| formula | symmetry | case | functional | remark | result | experiment |
|---|---|---|---|---|---|---|
| Ga8P7Sb | I-42m, no. 121 | +1.6% equibiaxial strain in (001), other strain components zero | DFT-PBEsol | - | electron effective mass 0.10 m_e | - |
| AsTe2 | C2/m, no. 12 | - | hybrid DFT (HSE06) | - | computed band gap 0.00 eV | - |
| TlAlAu2Ti2 | P-4m2, no. 115 | - | HSEsol+SOC | - | elastic stiffness constant C13 110.8 GPa; elastic stiffness constant C33 188.6 GPa; elastic stiffness constant C44 66.66 GPa; Poisson's ratio (Voigt–Reuss–Hill average) 0.324; aggregate compressional wave velocity VP 4.490 km s⁻¹; polycrystalline transverse sound velocity 2.291 km s⁻¹ | - |
| In4Si3GeO14 | R-3m, no. 166 | - | MACE-MPA-0 (machine-learned potential) | - | cell volume per atom 10.1 Å^3/atom | - |
| Sn2WNbTe8 | Pmm2, no. 25 | - | r2SCAN+rVV10 | - | theoretical density 7.278 g/cm3; ⟨dNN⟩ 2.886 angstrom; a-axis length 3.714 angstrom; lattice parameter b 14.85 angstrom; unit-cell edge length c 6.350 angstrom; mean bond length between the Sn site and its 6 nearest neighbours 3.025 angstrom | - |
| Al4ZrHfO10 | Amm2 | - | hybrid DFT (HSE06) | - | computed min. direct gap 6.762 eV | - |
| Pd3Pt3Fe | Cm, no. 8 | - | PET-OMat-S (machine-learned potential) | - | bulk modulus B0 167 GPa | - |
| Mn4ZrHf | F-43m, no. 216 | FM configuration | WC | - | electronic density of states near the Fermi level (within about 0.2 eV) 1.023 states/eV per atom; spin polarization near the Fermi level 39.49 %; highest spin moment of any atom 0.817 μ_B | - |
| TaTiSi | I4/mmm, no. 139 | - | PET-OMAD-S (machine-learned potential) | - | softest optical mode frequency at q = 0 (negative if unstable) 144.3 cm-1 | - |
| ZrMgN2 | P3m1, no. 156 | - | rSCAN | - | electron effective mass 0.83 m_e | - |
| WC-type ruthenium monoboride | - | uniaxial strain ε = +1.6% along [11-20] | DFT (r2SCAN) | - | a-axis length 2.861 angstrom; unit-cell edge length c 2.840 angstrom; theoretical density 9.138 g/cm3; ⟨dNN⟩ 2.177 angstrom; min. B–1NN distance 2.177 angstrom; maximum first-shell B–neighbour separation r_max 2.188 angstrom | unstrained RuB (P-6m2): a = 2.851, c = 2.855 Å (experimental value quoted from the source's ref. 10) |
| Ge5Se4Te | I4/mmm, no. 139 | - | PET-OMat-S (machine-learned potential) | - | ΔEf -0.16 eV per atom | - |
| Zr4HfN5 | I4/mmm, no. 139 | - | EV93 | - | electronic density of states near the Fermi level (within about 0.2 eV) 0.331 states/eV per atom | - |
| LaAlF6 | Fm-3m | - | hybrid DFT (HSE06) | - | electron effective mass 0.63 m_e | - |
| PI5 (phosphorus pentaiodide) | P4/nmm, no. 129 | - | M06-SX | - | computed band gap 0.00 eV | - |
| C5H8F4N2O | C2/c, no. 15 | P = 2 GPa | PET-OMat-S+D3(BJ) (machine-learned potential) | without LO-TO splitting | top zone-centre optical mode 3079 cm-1 | - |